| Crystal | Symmetry | System | Theory | Remark | Result | expt. |
|---|---|---|---|---|---|---|
| InGaAlP3 | Imm2 | - | DFT-LDA | doubtful | electron effective mass m* 0.17 m0 | - |
| Ti2CuGe | P4/mmm | ε_biax = -0.5% in the (001) plane | HSE06 hybrid DFT | without LO-TO splitting | top zone-centre optical mode 337 1/cm | - |
| SrCa2Ga | P4/mmm | - | HSE06 hybrid DFT | - | C33 32.51 GPa; C44 16.41 GPa; polycrystalline Poisson's ratio ν (Hill average) 0.214; longitudinal acoustic velocity (polycrystalline average) 3.898 km s⁻¹; transverse sound velocity vt of the polycrystalline aggregate 2.352 km s⁻¹; Debye temperature from elastic constants 232.7 K | - |
| GeSi5C2 | Amm2 | at 3 GPa | DFT (PBEsol) | - | volume per atom 14.6 Å3/atom | - |
| Ba2SrZn | P4mm | - | PET-OMAD-S (machine-learned potential) | - | Hill shear modulus 10.15 GPa; E_VRH 24.05 GPa; C11 31.47 GPa; C12 2.66 GPa; C13 6.20 GPa; C33 21.87 GPa | - |
| TaZr3C2N2 | Cmmm | - | DFT (PBEsol) | - | electrical resistivity at 300 K 15.9 micro-ohm cm | - |
| PtCu2Al | F-43m | - | DFT (PBEsol) | - | bulk resistivity × MFP, directional mean 7.515 10⁻¹⁶ Ω m² | - |
| Mo2Si | I4/mcm | - | rMS-RPBEl | - | theoretical energy gap 0.00 eV | - |
| 3R-tantalum disulfide | - | [0001] axis strained uniaxially by -3% | r²SCAN+D3(BJ) | - | volume per atom 18.9 Å3/atom | unstrained TaS2 (Fmm2): volume 35.06 Å³/atom (diffraction) |
| ordered In0.25Al0.75Sb0.75As0.25 | P3m1 | - | BEEF-vdW | - | min. optical phonon freq. at Γ (imag. as negative) 32.33 1/cm | - |
| Na2InPS4 | I-42m | - | HSE06 hybrid DFT | - | theoretical energy gap 3.11 eV | - |
| K2InBiI4Br2 | P1 | - | r2SCAN meta-GGA | - | hole eff. mass (directional harmonic avg.) 0.240 m0; highest zone-center phonon frequency of the computed cell 132.9 1/cm; enthalpy of mixing ΔH_mix from the R3 end members K2InBiBr6 and K2InBiI6 4.047 meV atom⁻¹ | - |
| La2SbO2 | I4/mmm | - | DFT (PBEsol) | - | cell length a 4.006 Å; c lattice constant 13.86 Å; crystal density 6.443 g/cc; mean distance to the closest neighbouring atom 2.600 Å | a = 4.067, c = 13.705 Å (anti-ThCr2Si2 type tetragonal, powder) |
| tin disulfide | Pbca | - | PET-MAD-S 1.6 (machine-learned potential) | - | min. optical phonon freq. at Γ (imag. as negative) 50.39 1/cm | - |
| Al3P2As | P-4m2 | - | HSE06 hybrid DFT | - | theoretical min. direct gap 2.126 eV | - |
| Zn2LaS3 | P-3m1 | - | HSE06 hybrid DFT | - | theoretical energy gap 0.00 eV | - |